Simulation summary

At the PBE level, theta-Fe₄Al₁₃ shows a longitudinal sound velocity of 7.58 km/s, a transverse sound velocity of 4.42 km/s and a Debye temperature of 598 K.

At the r2SCAN level, pentaniobium trisilicide in I4/mcm, #140 shows a formation energy per atom of -0.7 eV/atom. As measured, it has a formation enthalpy of -485.3 kJ/mol (298 K).

At the vdW-DF2 level, scheelite calcium tungstate shows an incompressibility of 76 GPa. In experiments on CaWO4 (I41/a), the bulk modulus is 76.5 GPa (scheelite, single crystal, 298 K, adiabatic).

According to r2SCAN, bixbyite lutetia has a unit-cell parameter a of 10.390 Å. In the lab, Lu2O3 (Ia-3) shows a = 10.39 Å (D5_3 (bixbyite type), diffraction).

According to r2SCAN, Y3Ga5O12 in Ia-3d (on the r2SCAN+rVV10 structure) has a high-frequency dielectric constant ε∞ of 3.83. Measurements on it find an electronic permittivity of 3.72 (garnet).

At the BEEF-vdW level, cubic Heusler Ni₂MnGa shows a formation energy per atom of -0.3 eV/atom. When it is measured, the formation enthalpy is -119 kJ/mol (give or take 0.04, by high-temperature direct reaction calorimetry).

At the r2SCAN0 level, YVO4 in I41/amd (on the r2SCAN structure) shows a theoretical direct gap Eg^dir of 5.55 eV. Experiment gives YVO4 (I41/amd) a band gap of 3.8 eV.

At the PBEsol level, Ag8SnSe6 in Pmn21 shows a V/N of 22 A^3/atom. Experimentally, Ag8SnSe6 (Pmn21) has a volume of 22.80 Å³/atom (diffraction).

According to optB88-vdW, Ni3TeO6 in R3 has a unit-cell parameter a of 5.136 Å and a lattice parameter c of 13.870 Å. As measured, Ni3TeO6 (R3) has a = 5.103, c = 13.755 Å (diffraction).

At the RPBE level, half-Heusler ErPdBi shows an incompressibility of 74 GPa.

At the HSE06+D3 level, FeAl2O4 in Fd-3m (remark: D3 may have made this false) shows a spin moment of iron of 3.29 μ_B.

According to revTPSS, chlorargyrite (silver chloride) has an incompressibility of 50 GPa. In the lab, AgCl (Fm-3m) shows a bulk modulus of 44.2 GPa (single crystal, 298 K, from single-crystal elastic constants).

At the BLYP level, pyrite FeS2 in Pa-3 shows a longitudinal sound velocity of 7.65 km/s, a transverse sound velocity of 4.89 km/s and a Debye temperature of 658 K. When it is measured, the longitudinal speed of sound is 7.87 km/s (from the elastic moduli and density), the transverse speed of sound is 5.18 km/s (pyrite) and the Debye temperature is 630 K (cubic, calorimetric).

According to vdW-DF-cx, indium antimonide-I has a longitudinal sound velocity of 3.47 km/s, a transverse sound velocity of 1.87 km/s and a Debye temperature of 189 K. As measured, it has a longitudinal speed of sound of 3.59 km/s (293 K), a transverse speed of sound of 1.91 km/s (293 K) and a Debye temperature of 200 K (zincblende, 0 K).

At the r2SCAN+D3 level, zircon-type holmium orthovanadate shows an incompressibility of 151 GPa. In the lab, it shows a bulk modulus of 143 GPa (powder, high-pressure X-ray diffraction in argon).

At the r2SCAN level, Sc₂Al in P6₃/mmc, #194 shows an atomisation energy per atom of 4.26 eV/atom.

According to BLYP, YAG (Y3Al5O12) in Ia-3d has a static εr of 13. Experiment gives it a static permittivity of 10.6 (garnet).

According to RPBE, PdGa in P213 has a unit-cell parameter a of 5.006 Å. When it is measured, a = 4.89 Å (powder X-ray diffraction).

According to vdW-DF2, orthorhombic CuFe₂S₃ has a theoretical direct gap Eg^dir of 0.38 eV.

At the optB86b-vdW level, SiI4 in Pa-3 shows a V/N of 41 A^3/atom. When it is measured, the volume is 42.98 Å³/atom (diffraction).

According to G0W0@HSE06, Li₂Mo₂O₅(SeO₃)₂ in Pmn2₁, #31 (structure relaxed at the r²SCAN level) has a theoretical band gap Eg of 5.1 eV.

At the r2SCAN level, CuV₂S₄ in Fd-3m, #227 shows an atomisation energy per atom of 4.58 eV/atom.

At the LAK level, NaCl-type thulium arsenide shows a unit-cell parameter a of 5.789 Å. Experimentally, TmAs (Fm-3m) has a = 5.711 Å (NaCl type).

According to rVV10, KInS2 in C2/c has a formation energy per atom of -1.0 eV/atom.